Calculated properties

Experimentally, CdTe (F-43m) has a volume of 34.01 Å³/atom (diffraction). When wurtzite CdTe is calculated with PBEsol, the volume is 34 Å^3/atom.
Measurements on Ba2O4Zr (I4/mmm) find a volume of 17.16 Å³/atom (diffraction). We ran HSE06 on Ruddlesden-Popper Ba2O4Zr (I4/mmm, tetragonal) and found that its volume is 17 Å^3/atom.
We ran r2SCAN+D3(BJ) on B2C8HgN8 (P-3m1, trigonal) (0.5 GPa) and found that its volume is 16 Å^3/atom.
We ran PBEsol on Hf4N4O6TiZr (Cm, monoclinic) (6 GPa) and found that its volume is 13 Å^3/atom.
We ran PBEsol on Fe3Ni6PdRh2 (Pmm2, orthorhombic) and found that its volume is 12 Å^3/atom.
When CuNiO2 (I4122, tetragonal) ((100) plane strained biaxially by +3%) is calculated with r2SCAN, the volume is 10 Å^3/atom.
In the lab, O4WZn (P2/c) shows a volume of 11.03 Å³/atom (diffraction). We ran r2SCAN on O4WZn (P2/c, monoclinic) and found that its volume is 11 Å^3/atom.
When LiCa2AgCl6 (R3) (at 1 GPa) is calculated with HSE06, the volume is 24 Å^3/atom.
We ran r2SCAN on YAuSnS3 (Cmcm) and found that its volume is 24 Å^3/atom.
We ran r2SCAN on Au4W (I4/m, tetragonal) (uniaxial [100] strain of -1%) and found that its volume is 17 Å^3/atom.
We ran r2SCAN on CaGaPbPt2 (P4/nmm, tetragonal) ((001) plane strained biaxially by -0.8%) and found that its volume is 21 Å^3/atom.
When CoTa8 (I4/mmm, tetragonal) ((001) plane strained biaxially by -3%) is calculated with r2SCAN, the volume is 17 Å^3/atom.